First-principles data

* CaZnVO4 (space group Imma): PET-OMat-S (machine-learned potential) compression modulus 76 GPa
* AlRuGa (space group Pmmm): HSE06 compression modulus 148 GPa
* KIrTe2 (space group P-3m1): PBEsol compression modulus 50 GPa
* HfNiCuSi2 (space group I-4m2): SevenNet-0 (machine-learned potential) compression modulus 156 GPa
* Sr2Ni3 (space group P-3m1): HSE06 compression modulus 38 GPa
* Ca2Co2AgAuGe4 (space group C222): r2SCAN (remark: not the ground state; doubtful) compression modulus 80 GPa
* Ir2CuGa (space group Fm-3m): HSE06 compression modulus 252 GPa
* Pb2Nb2O7 (space group Cmc21): PBEsol compression modulus 87 GPa
* CdHg5Te6 (space group P31m): PBEsol compression modulus 41 GPa
* MgAgIn (space group F-43m): PET-OMAD-S (machine-learned potential) compression modulus 55 GPa
* In2Al4As3PSb2 (space group C2): PBEsol compression modulus 62 GPa
* Cs2YLuS4 (space group P-3m1): PBEsol compression modulus 46 GPa
* ordered AgAlS0.5Te0.5Se (space group C2): PET-OMAD-S (machine-learned potential) compression modulus 57 GPa
* Au2InScSe3S (space group P1): PBEsol compression modulus 37 GPa
* Pb3GeSSe3 (space group Cm): PBEsol compression modulus 45 GPa
* ordered In0.2Ga0.2Al0.6N (space group R3m): PET-MAD-S 1.6 (machine-learned potential) compression modulus 182 GPa
* TaAgNi2 (space group I4/mmm): PBEsol compression modulus 213 GPa
* Hf4N4At3Br (space group Fmm2): rVV10 compression modulus 44 GPa
* BaSrAuGe (space group R3m): PBEsol compression modulus 20 GPa
* Al3PAs2 (space group P63mc): GFN1-xTB (tight binding) compression modulus 68 GPa
* PdNiAuSn (space group I-4m2): SevenNet-0 (machine-learned potential) compression modulus 135 GPa
* NaRbK2OI2 (space group I4mm): SevenNet-l3i5 (machine-learned potential) compression modulus 14 GPa
* AlAsO4 (space group F-43m): BLYP compression modulus 99 GPa; vs expt.: AlAsO4 (low-quartz type, P3121): bulk modulus 36 GPa (single crystal, single-crystal X-ray diffraction in diamond-anvil cell)
* MgSc2Ni (space group P4/mmm): HSE06 compression modulus 67 GPa